Calculated properties

* Rb2TiBrCl5 [I4mm, no. 107], ε_[110] = +1.5%, uniaxial: HSE theoretical minimum direct band gap 3.181 eV, elastic strain energy 0.151 meV/atom, σ (uniaxial, tension positive) 0.160 GPa
* Cu2ZnSiSSe3 [Cm, no. 8]: LC-ωPBE theoretical minimum direct band gap 6.477 eV, median photon energy of the optical transitions 11.38 eV
* monoclinic copper germanium sulfide [Cc, no. 9], [001], [010] shear strain component = +1.12%: HSE theoretical minimum direct band gap 1.444 eV, elastic strain energy 0.255 meV/atom, shear stress τ 0.441 GPa [expt.: unstrained Cu2GeS3 (Cc): band gap 1.59 eV (exciton photoluminescence)]
* InGa7Se7S [P3m1, no. 156]: HSE06@PBE theoretical minimum direct band gap 1.613 eV
* InGa3Al2N6 [R3, no. 146], (11-20) in-plane biaxial strain of -3%: GGA-PBEsol theoretical minimum direct band gap 2.121 eV
* Cu4Cl2IBr [I-4]: HSE theoretical minimum direct band gap 2.340 eV, hole effective mass m_h* harmonically averaged over directions 0.823 m_0
* Al2Ti2O7 [C2/c], +1.5% uniaxial strain along [001]: r2SCAN+rVV10 theoretical minimum direct band gap 4.204 eV
* Sr2CdPBi [Cmc21]: HSE theoretical minimum direct band gap 0.841 eV, median photon energy of the optical transitions 3.619 eV
* Sr3Ga2As4 [C2/c, no. 15], (100) in-plane biaxial strain of +1.6%: TASK theoretical minimum direct band gap 1.867 eV
* NaBeSb [P4/nmm, no. 129], in the NaBeAs lattice: PBE0 theoretical minimum direct band gap 1.987 eV
* CaWS4 [I41/a, no. 88]: GW (G0W0@r2SCAN) theoretical minimum direct band gap 2.166 eV, median photon energy of the optical transitions 5.400 eV
* Ba3PbO5 [P-43m, no. 215]: evGW0@r2SCAN theoretical minimum direct band gap 1.909 eV